Simulation summary

rVV10 gives hexagonal PtCd<sub>5</sub> (P-6m2) a computed band gap of 0.00 eV.
HSE06 gives cubic MgTiCuZn (F-43m) (at a pressure of 10 GPa) a computed band gap of 0.00 eV.
DD-r2SCANH predicts that cubic Ni<sub>4</sub>SnSiO<sub>8</sub> (F-43m) (at a pressure of 8 GPa) has a computed band gap of 3.58 eV.
HSE06 gives hexagonal Cu<sub>6</sub>ZnGe (P-6m2) a computed band gap of 0.00 eV.
HSE06 predicts that tetragonal LiZn<sub>2</sub>AlO<sub>4</sub> (I-42m) has a computed band gap of 4.35 eV.
HSE06 predicts that monoclinic Sr<sub>2</sub>LaTaO<sub>6</sub> (C2/m) has a computed band gap of 5.14 eV.
RS-DDH predicts that CsBeCl3 (C2/m) has a computed band gap of 9.02 eV.
SG4 predicts that orthorhombic Cu<sub>2</sub>SiS<sub>3</sub> (Cmc2<sub>1</sub>) (-1% uniaxial strain parallel to [100]) has a computed band gap of 1.21 eV. Experimentally, unstrained Cu2SiS3 (Cc) has a band gap of 2.56 eV (powder).
SCAN+rVV10 gives cubic K<sub>2</sub>TiTaO<sub>6</sub> (Fm-3m) a computed band gap of 0.00 eV.
HSE06+D3(BJ) gives orthorhombic AuSbS<sub>2</sub> (Pnma) a computed band gap of 1.48 eV.
r2SCAN+rVV10+SOC gives monoclinic Cs<sub>2</sub>WO<sub>2</sub>S<sub>2</sub> (C2/c) (-1.5% biaxial strain parallel to (001)) a computed band gap of 2.84 eV.
HSE06 gives triclinic HgGaAlSeTe<sub>3</sub> (P1) a computed band gap of 1.85 eV.
r2SCAN predicts that ZrSnSSe3 (P3m1) (at 1.5 GPa) has a computed band gap of 0.68 eV.
DD-RSH-CAM gives rock-salt CaO (Fm-3m) a computed band gap of 6.99 eV. Experiment gives it a band gap of 7.09 eV (rock-salt).
HSEsol predicts that monoclinic In<sub>3</sub>Al<sub>3</sub>P<sub>5</sub>Bi (Cm) has a computed band gap of 1.10 eV.
DSH predicts that monoclinic CsRbIn<sub>2</sub>I<sub>6</sub> (Cm) (constrained to the CsRbIn<sub>2</sub>Br<sub>6</sub> lattice) has a computed band gap of 3.56 eV.